Simulation summary

We ran PBE+D3(BJ) on a F(S) center (site 2 of 3) in ordered WS1.5Se0.5 (P-3m1, No. 164) (doped with 5.56% fluorine) and found that its lattice parameter a is 3.175 angstrom, its c is 24.56 angstrom, its mean dopant–neighbour distance over the 3 closest atoms is 2.299 angstrom and its volumetric strain based on volume per atom is -0.695 %.

When Ge substituting for Ga in MnGa4 (R-3m) (1 in 24) is calculated with DFT-PBEsol, the lattice parameter a is 7.842 angstrom, the c is 4.779 angstrom, the mean dopant–neighbour distance over the 2 closest atoms is 2.357 angstrom and the volumetric strain based on volume per atom is 0.021 %.

When SiC (P63mc) is measured, a = 3.08 Å (2H, approximate value) and the density is 3.2 g/cm³ (2H wurtzite, single crystal, X-ray density, X-ray diffraction). When 2H-SiC (P63mc, No. 186) is calculated with DFT (LDA), the lattice parameter a is 3.056 angstrom, the c is 5.015 angstrom, the density is 3.284 g cm⁻³, the average nearest-neighbor distance ⟨dNN⟩ is 1.871 angstrom and the shortest distance between non-H atoms is 1.871 angstrom.

When a Sn(Si) center in stishovite (SiO2) (1/16 substitution) is calculated with DFT-PBE, the lattice parameter a is 4.274 angstrom, the c is 2.731 angstrom, the mean dopant–neighbour distance over the 6 closest atoms is 1.995 angstrom and the volumetric strain based on volume per atom is 3.356 %.

We ran DFT-PBEsol on a Co(Cu) center in BaCu2As2 (I4/mmm, No. 139) (1/10 substitution) and found that its lattice parameter a is 4.173 angstrom, its c is 11.49 angstrom, its mean dopant–neighbour distance over the 4 closest atoms is 2.308 angstrom and its volumetric strain based on volume per atom is -0.390 %.

We ran rev-vdW-DF2 on Al substituting for Zn (site 1 of 2) in Pb2ZnO3 (P4mm) (1 in 4) and found that its lattice parameter a is 3.934 angstrom, its c is 13.78 angstrom, its mean dopant–neighbour distance over the 4 closest atoms is 1.868 angstrom and its volumetric strain based on volume per atom is -0.965 %.

When Ta2O5 (C2/c) is measured, a = 12.785, b = 4.854, c = 5.528 Å (X-ray powder diffraction, on the paper's own axes). When B-Ta2O5 (C2/c) is calculated with DFT-PBEsol, the lattice parameter a is 12.84 angstrom, the unit-cell parameter b is 4.872 angstrom, the c is 5.528 angstrom and the interaxial angle β in the conventional cell is 103.7 deg.

We ran r2SCAN+rVV10 on an As(C) center (site 5 of 5) in Sn6C5Ge (P3m1, No. 156) (1/15 substitution) and found that its lattice parameter a is 3.690 angstrom, its c is 18.64 angstrom, its mean dopant–neighbour distance over the 4 closest atoms is 2.591 angstrom and its volumetric strain based on volume per atom is 3.873 %.

We ran DFT-r2SCAN on MoReS2Te2 (Imm2) and found that its lattice parameter a is 7.027 angstrom, its unit-cell parameter b is 7.350 angstrom and its c is 10.31 angstrom.

Experiment gives YCu5 (P6/mmm) a = 5.005, c = 4.097 Å (diffraction). We ran DFT-r2SCAN on CaCu5-type YCu5 (P6/mmm) and found that its lattice parameter a is 5.008 angstrom and its c is 4.029 angstrom.

When ordered AlP0.5As0.5 (R3m, No. 160) (-1% in-plane biaxial strain, (0001)-oriented (pseudocubic {111})) is calculated with DFT-PBEsol, the lattice parameter a is 3.902 angstrom and the c is 19.42 angstrom.

We ran DFT-PBEsol on a Ti(Zr) center in cubic ZrC (1/16 substitution) and found that its lattice parameter a is 4.644 angstrom, its mean dopant–neighbour distance over the 6 closest atoms is 2.274 angstrom and its volumetric strain based on volume per atom is -1.242 %.